Simulation summary

Q: What does r2SCAN meta-GGA give for Zn3O2 in P-4m2?
A: The V/N is 12 Å³ per atom.

Task: estimate the r2SCAN meta-GGA result for Li4InO2 in P-3m1.
Answer: V/N 11 Å³ per atom

Q: What does r2SCAN+U give for PrCuO3 in Pnma?
A: The V/N is 11 Å³ per atom.

Q: What does r2SCAN meta-GGA give for MgCo3Zn2 in P-62m?
A: The V/N is 13 Å³ per atom.

Experiment gives CuMnO2 (C2/m) a volume of 11.38 Å³/atom (diffraction).
Task: estimate the r2SCAN meta-GGA result for crednerite (CuMnO2).
Answer: V/N 11 Å³ per atom

Q: What does r2SCAN meta-GGA give for Nb2InSn in Cm?
A: The V/N is 21 Å³ per atom.

As measured, Co3(BO3)2 (Pnnm) has a volume of 9.49 Å³/atom (diffraction).
Q: What does r2SCAN+U give for Co3(BO3)2 in Pnnm?
A: The V/N is 10 Å³ per atom.

Q: What does r2SCAN+rVV10 give for MgAuO2(NO3) in Pbca (no spin)?
A: The V/N is 12 Å³ per atom.